Simulation summary

crystal; space group; system; observed; theory; remark; result
Au3In2Ni2Pd2; P-1, No. 2; P-1 configuration, 43% heteroatomic pairs; -; HSE06 hybrid DFT; doubtful: it includes the strain energy of another functional's geometry; formation energy -0.3 eV per atom
MnPt2Ni4; C2/m; -; -; r2SCAN meta-GGA; -; magnetic moment per atom 1.1 Bohr magnetons per atom
Ca2O3Pb; P-3m1, No. 164; -; -; HSE06 hybrid DFT; -; "calculated E_g^dir 3.209 eV; hole effective mass (harmonic mean over directions) 0.742 m_e"
TaWN2; P-6m2; -3.6% biaxial strain in the (0001) plane; -; optB88-vdW; -; "electronic DOS in a window of about ±0.2 eV centered on the Fermi energy 0.381 states/eV per atom; average Fermi velocity 5.964 10⁵ m/s; E_strain 64.85 meV per atom; average in-plane stress (σ_xx + σ_yy)/2 (tensile > 0) -29.44 GPa"
S3Se5Sn4; Pm, No. 6; -; -; vdW-DF2; -; "Hill shear modulus 13.35 GPa; Hill-averaged Young's modulus 34.05 GPa; Poisson's ratio ν_H in the Hill approximation 0.275"
In2N6Sc3Y; Amm2, No. 38; -3.6% (001) biaxial strain, out-of-plane dimension fixed; -; vdW-DF-cx; -; m_e* 0.34 m_e
CsNa2RbSSe; Amm2, No. 38; -; -; SCAN+rVV10; -; calculated E_gap 2.6 eV
Nb4GaTe8; F-43m; -; -; TM; -; electronic DOS in a window of about ±0.4 eV centered on the Fermi energy 0.607 states/eV per atom
copper cadmium tin sulfide; Aem2, No. 39; -; Cu2CdSnS4 (tetragonal, I-42m): density 4.766 g/cm³ (X-ray density); r2SCAN meta-GGA; -; "crystallographic density D_x 4.718 g/cc; average nearest-neighbor distance 2.325 Å; lattice parameter a 7.854 Å; unit-cell parameter b 7.929 Å; lattice parameter c 11.00 Å; average distance from the Cd site to its 4 nearest neighbors 2.561 Å"
GeSnTe3; P-31m, No. 162; -3% (0001) biaxial strain, out-of-plane dimension fixed; -; MGGAC; -; electronic DOS in a window of about ±0.2 eV centered on the Fermi energy 0.268 states/eV per atom
O10P2UZn2; C2/m, No. 12; -; -; DFT (PBEsol); -; "Hill shear modulus 36.87 GPa; Hill-averaged Young's modulus 96.76 GPa; Poisson's ratio ν_H in the Hill approximation 0.312; isotropic aggregate V_P 5.135 km/s; transverse sound velocity v_t of the polycrystalline aggregate 2.683 km/s"
CdHgMg2Te4; I-4, No. 82; ε_biax = +1.5% in the (001) plane; -; GLLB-SC; -; m_e* 0.16 m_e
BaHfS4; C2/c, No. 15; -; -; HSE06 hybrid DFT; doubtful: two programs disagree under PBEsol; m_e* 1.81 m_e
rubidium hexafluoroiridate(V); R-3m, No. 166; -; -; SevenNet-0 (machine-learned potential); -; formation energy -1.9 eV per atom
KTe6U2; Immm, No. 71; -; -; DFT-LDA; -; magnetic moment per atom 0.4 Bohr magnetons per atom
FeLa2Rh4Sb3; P-4m2, No. 115; -; -; PET-OMat-S (machine-learned potential); -; incompressibility 119 GPa
AlTa2V3; P4/mmm, No. 123; -; -; HSE06 hybrid DFT; -; calculated E_gap 0.0 eV
Cu3Au-type GeMn3; -; -; ordered moment 0.87 μB (powder, for Mn, saturation magnetisation per Mn); WC; -; "electronic DOS in a window of about ±0.2 eV centered on the Fermi energy 1.182 states/eV per atom; average Fermi velocity 1.364 10⁵ m/s; spin polarisation in the vicinity of the Fermi level -53.50 %; largest local spin magnetic moment μ_spin 2.334 Bohr magnetons"
SnPtS2Te2; Imm2; -; -; PET-OMAD-S (machine-learned potential); -; min. optical phonon freq. at Γ (imag. as negative) 49.91 cm^-1
MnFe4Co4Ni; P4mm; -3% uniaxial strain along [110]; -; MEAM (force field); -; "E_strain 2.317 meV per atom; uniaxial stress σ (positive in tension) -1.922 GPa"
TiSnS2Se2; P-3m1; -; -; r2SCAN+D3(BJ); -; formation energy -0.9 eV per atom
BaCdO6Sn2; R32, No. 155; -; -; r2SCAN meta-GGA; doubtful; hole effective mass (harmonic mean over directions) 2.823 m_e
Cd2Mg3S2Te3; Cm, No. 8; -; -; r2SCAN meta-GGA; -; m_e* 0.20 m_e
AuCdP; P63/mmc, No. 194; -; -; MACE-MPA-0 (machine-learned potential); -; formation energy 0.1 eV per atom